DFT results

CaHgO2 (P63/mmc) by rVV10 => hole mass (harmonic mean over directions) 1.231 m_e
tetragonal Pd₆Au₂Zn₃Cd (I4mm) by rev-vdW-DF2 (remark: doubtful: it includes the strain energy of another functional's geometry) => formation energy -0.39 eV/atom
monoclinic NaAuSe₂ (C2/m) by GGA-PBEsol => density 6.078 g/cm³, mean distance to the nearest neighbour 2.616 Å, lattice constant a 9.525 Å, lattice constant b 3.781 Å, lattice constant c 6.894 Å, β of the conventional cell 123.7 °
monoclinic CsNaH₄N₂ (Pm) by rMS-RPBEl (remark: doubtful: it includes the strain energy of another functional's geometry) => formation energy -0.18 eV/atom
Nb3C2 (P4/mbm) by MACE-MPA-0 (machine-learned potential) => formation energy -0.23 eV/atom
tetragonal ZrTiGe (I4/mmm) by GGA-PBEsol => density of states within about 0.2 eV of the Fermi level 0.912 states/eV per atom, shear modulus (Hill average) 67.51 GPa, Young's modulus (Hill average) 173.9 GPa, Drude plasma energy (mean over directions) 3.838 eV, Drude plasma energy (in the basal plane) 4.004 eV, Drude plasma energy (along c) 3.485 eV
tetragonal TiRu₂Al₃ (P4/mmm) by vdW-DF-cx => volume 14.2 Å³/atom
Cu2ZnSnS4 (I-42m) by PET-MAD-S 1.6 (machine-learned potential) => mean lattice thermal conductivity at 300 K 7.642 W/(m K), lattice thermal conductivity across the c axis at 300 K 7.857 W/(m K), lattice thermal conductivity along the c axis at 300 K 7.212 W/(m K), mean lattice thermal conductivity at 300 K with a single isotope of each element 7.721 W/(m K) [expt.: thermal conductivity 3 W/(m K) (300 K, measured total conductivity of a poor electrical conductor)]
monoclinic Ba₄AsBrCl₄ (Cm) by LAK (remark: doubtful: it includes the strain energy of another functional's geometry) => energy of mixing from Ba4AsBr5 and Ba4AsCl5 in the Immm structure 3.561 meV/atom
tetragonal TiAu₄ (I4/m) by SevenNet-l3i5 (machine-learned potential) => highest zone-centre vibration of the computed cell 175.9 cm⁻¹
tetragonal BeGaAlTe₄ (I4̄), +0.8% biaxial strain in the (001) plane by HSE => strain normal to the (001) plane -0.652 %
hexagonal Sc₂Cd (P6₃/mmc) by HSE => formation energy -0.26 eV/atom